{"formula": "Co4Sr3BaO12", "sg": "No. 1", "xc": "r2SCAN+U", "remark": "without LO-TO splitting", "top zone-centre optical mode [cm-1]": 683}
{"formula": "PtCs2F6", "sg": "No. 164", "xc": "r2SCAN meta-GGA", "remark": "without LO-TO splitting", "top zone-centre optical mode [cm-1]": 578, "measured": "highest zone-centre phonon 590.7 cm⁻¹ (low-temperature Raman)"}
{"formula": "AlPO4", "sg": "No. 4", "xc": "r2SCAN meta-GGA", "remark": "without LO-TO splitting", "top zone-centre optical mode [cm-1]": 1263}
{"formula": "GaNi2Mg3", "sg": "No. 227", "xc": "r2SCAN meta-GGA", "remark": "without LO-TO splitting", "top zone-centre optical mode [cm-1]": 302}
{"formula": "SnK2Br6", "sg": "No. 128", "xc": "r2SCAN+rVV10", "remark": "has imaginary modes; without LO-TO splitting", "top zone-centre optical mode [cm-1]": 217}
{"formula": "VSc2MnO6", "sg": "No. 1", "xc": "r2SCAN+U", "remark": "without LO-TO splitting", "top zone-centre optical mode [cm-1]": 657}
{"formula": "TiCrLaO6", "sg": "No. 163", "xc": "r2SCAN+U", "remark": "has imaginary modes; without LO-TO splitting", "top zone-centre optical mode [cm-1]": 731}
{"formula": "SnCu2Tl2S4", "sg": "No. 72", "xc": "r2SCAN meta-GGA", "remark": "without LO-TO splitting", "top zone-centre optical mode [cm-1]": 345}
{"formula": "TlI-type SnS", "xc": "r2SCAN+rVV10", "remark": "has imaginary modes; without LO-TO splitting", "top zone-centre optical mode [cm-1]": 252}
{"formula": "PdSb2O6", "sg": "P42/mnm", "xc": "r2SCAN meta-GGA", "remark": "without LO-TO splitting", "top zone-centre optical mode [cm-1]": 760}
{"formula": "C9H9Br2CuN2", "sg": "No. 12", "xc": "r2SCAN+rVV10", "remark": "without LO-TO splitting", "top zone-centre optical mode [cm-1]": 3202}
{"formula": "Ge4SeS3", "sg": "No. 6", "xc": "r2SCAN+rVV10", "remark": "has imaginary modes; without LO-TO splitting", "top zone-centre optical mode [cm-1]": 322}
{"formula": "NbTi3O8", "sg": "No. 12", "xc": "r2SCAN+U", "remark": "has imaginary modes; without LO-TO splitting", "top zone-centre optical mode [cm-1]": 811}
{"formula": "AlBaGeH", "sg": "No. 156", "xc": "r2SCAN meta-GGA", "remark": "without LO-TO splitting", "top zone-centre optical mode [cm-1]": 1322, "measured": "highest zone-centre phonon 1250 cm⁻¹ (powder, infrared and inelastic neutron scattering)"}
{"formula": "La2SrS2F4", "sg": "No. 139", "xc": "r2SCAN meta-GGA", "remark": "without LO-TO splitting", "top zone-centre optical mode [cm-1]": 380}
{"formula": "C24H20BCs", "sg": "No. 121", "xc": "r2SCAN+rVV10", "remark": "without LO-TO splitting", "top zone-centre optical mode [cm-1]": 3165}
{"formula": "Be2TeSe", "sg": "No. 115", "xc": "r2SCAN meta-GGA", "remark": "without LO-TO splitting", "top zone-centre optical mode [cm-1]": 567}
{"formula": "PdNiSrO4", "sg": "No. 74", "xc": "r2SCAN+U", "remark": "without LO-TO splitting", "top zone-centre optical mode [cm-1]": 646}
{"formula": "TcY2Ba3O9", "sg": "No. 164", "xc": "r2SCAN meta-GGA", "remark": "has imaginary modes; without LO-TO splitting", "top zone-centre optical mode [cm-1]": 773}
{"formula": "CaIn2As2O7", "sg": "R32", "xc": "r2SCAN meta-GGA", "remark": "has imaginary modes; without LO-TO splitting", "top zone-centre optical mode [cm-1]": 860}
{"formula": "MnMg3Se4", "sg": "No. 31", "xc": "r2SCAN+rVV10", "remark": "without LO-TO splitting", "top zone-centre optical mode [cm-1]": 306}
{"formula": "W2CrNaO8", "sg": "No. 13", "xc": "r2SCAN+U", "remark": "without LO-TO splitting", "top zone-centre optical mode [cm-1]": 998}
{"formula": "RhBiTe", "sg": "No. 198", "xc": "r2SCAN meta-GGA", "remark": "without LO-TO splitting", "top zone-centre optical mode [cm-1]": 197}
{"formula": "GdTlTe2", "sg": "No. 166", "xc": "r2SCAN+rVV10", "remark": "without LO-TO splitting", "top zone-centre optical mode [cm-1]": 142}
{"formula": "YN", "sg": "P63/mmc", "xc": "r2SCAN meta-GGA", "remark": "without LO-TO splitting", "top zone-centre optical mode [cm-1]": 438}
{"formula": "scheelite-type YAsO4", "xc": "r2SCAN meta-GGA", "remark": "without LO-TO splitting", "top zone-centre optical mode [cm-1]": 828, "measured": "YAsO4 (I41/amd): highest zone-centre phonon 896 cm⁻¹ (Raman)"}
{"formula": "AgCu3In4Te8", "sg": "P1", "xc": "r2SCAN+rVV10", "remark": "without LO-TO splitting", "top zone-centre optical mode [cm-1]": 180}
{"formula": "SnHf3O8", "sg": "No. 3", "xc": "r2SCAN meta-GGA", "remark": "without LO-TO splitting", "top zone-centre optical mode [cm-1]": 774}
{"formula": "RuFeBa4O8", "sg": "No. 65", "xc": "r2SCAN+U", "remark": "without LO-TO splitting", "top zone-centre optical mode [cm-1]": 686}
{"formula": "Nb3ICl7", "sg": "No. 156", "xc": "r2SCAN+rVV10", "remark": "without LO-TO splitting", "top zone-centre optical mode [cm-1]": 369}
{"formula": "Tl3CoCl5", "sg": "I4/mcm", "xc": "r2SCAN+U+rVV10", "remark": "has imaginary modes; without LO-TO splitting", "top zone-centre optical mode [cm-1]": 314}
{"formula": "K3SbN3O9F3", "sg": "No. 36", "xc": "r2SCAN meta-GGA", "remark": "has imaginary modes; without LO-TO splitting", "top zone-centre optical mode [cm-1]": 1471}